First-principles data

- cubic strontium dichloride: DFT-r2SCAN volume 28.5 Å³/atom; vs observed: volume 28.30 Å³/atom (diffraction)
- TaRhCu in Pnma: DFT-r2SCAN shear modulus 74 GPa, Young's modulus 201 GPa
- Y<sub>2</sub>ZrS<sub>5</sub> in Pnma: r²SCAN+rVV10 shear modulus 50 GPa, Young's modulus 127 GPa
- Al<sub>4</sub>As<sub>2</sub>Se<sub>3</sub> in P2<sub>1</sub>: r²SCAN+rVV10 net moment 0.00 μB/atom
- MnScThO<sub>5</sub> in P-1: r²SCAN+U density 6.88 g/cm³, energy above competing phases 87 meV/atom
- MnTiO<sub>2</sub> in I4<sub>1</sub>/amd: r²SCAN+U net moment 0.75 μB/atom
- CuNOF4 in Cc: DFT-HSE06 mean altermagnetic splitting in HSE06 0.020 eV
- Co<sub>2</sub>Ru<sub>5</sub> in Cm: DFT-r2SCAN calculated band gap 0.00 eV
- MnFeGe<sub>2</sub> in Pmn2<sub>1</sub>: DFT-r2SCAN volume 14.5 Å³/atom
- BaHg2(AsO4)2 in P-1: DFT-r2SCAN shear modulus 15 GPa, Young's modulus 42 GPa
- TiTcO<sub>4</sub> in I4<sub>1</sub>md: r²SCAN+U density 5.38 g/cm³, energy above competing phases 8 meV/atom
- Cu2CdSnTe3Se in Cm: r²SCAN+rVV10 net moment 0.00 μB/atom